With PBE+rVV10L, we obtain for a freestanding sheet of ZrSnS2Se2 in No. 10 (3 layers) (remark: doubtful) an average DOS within approximately ±0.2 eV of the Fermi level of 0.158 states/eV per atom.
With LDA, we obtain for the CoAl3(11-20) surface in No. 166 (7.0 Å film) a calculated band gap of 0.00 eV.
Calculations on the (010) surface of Hf2NiCu in Amm2 (9.7 Å film) with WC yield an average DOS within approximately ±0.2 eV of the Fermi level of 0.961 states/eV per atom.
Calculations on the RuB2(100) surface in No. 59 (8.5 Å film) with r2SCAN yield a calculated band gap of 0.00 eV. In the lab, bulk RuB2 (orthorhombic layered, puckered boron honeycomb, Pmmn) shows a band gap of 0 eV (metallic, no gap).
Calculations on the (100) surface of alpha-cristobalite-like CO2 in P41212 (6.0 Å film) with r2SCAN yield an E_vac − E_VBM of 8.70 eV.
With HSE06, we obtain for ScAl3O6 in No. 8 a calculated band gap of 6.23 eV.
With HSE06@PBE, we obtain for V_Cl⁰ in K2PdCl4 in No. 123 (28-atom cell) (remark: doubtful) a calculated largest gap near EF of 1.845 eV. In the lab, undoped K2PdCl4 (P4/mmm) shows an optical gap of 1.83 eV (single crystal, 8 K, optical absorption).
With LDA, we obtain for Pt_Co (6-fold site) in Ti4Co7Ge6 in No. 229 (1 in 14) (remark: doubtful) an average DOS within approximately ±0.4 eV of the Fermi level of 0.675 states/eV per atom.
Calculations on the (0001) surface plane of quartz (SiO2) in No. 154 (7.3 Å film) with PBEsol yield a conduction band minimum below the vacuum level of 4.92 eV. In experiments on SiO2 (amorphous), the electron affinity is 0.9 eV (300 K, approximate).
Calculations on the (100) surface of MgZn4O5 in C2/m (13.0 Å film) with r²SCAN+D4 yield an E_vac − E_VBM of 4.84 eV.
Calculations on a freestanding sheet of MoSeTe in No. 160 (3 layers) with LDA (remark: doubtful) yield an E_vac − E_VBM of 5.71 eV.
Calculations on a neutral As-on-Ga antisite in Ga4As3N in P-43m (32-atom cell, from the pure elements) with PET-OMAD-S (machine-learned potential) yield a defect formation energy of 1.23 eV.
With LDA, we obtain for Hf2Ga in No. 140 an average DOS within approximately ±0.4 eV of the Fermi level of 0.931 states/eV per atom.
Calculations on La4BiSb in No. 107 with PBE yield an a of 4.686 Å and a cell length c of 18.41 Å.
With r²SCAN+D4, we obtain for BaSrCd4P4 in C2/m a calculated largest gap near EF of 1.174 eV and a calculated electronic gap between occupied and empty levels of 1.174 eV.
Calculations on Al2Cu in No. 71 with PBE yield an a of 2.814 Å, a b lattice parameter of 3.805 Å, a cell length c of 8.282 Å, a volumetric mass density of 4.401 g cm⁻³, an average nearest-neighbor distance ⟨dNN⟩ of 2.703 Å and a min. internuclear distance of 2.693 Å. In experiments on Al2Cu (khatyrkite, I4/mcm), the density is 4.42 g/cm³ (calculated from X-ray cell, natural crystal with minor Zn).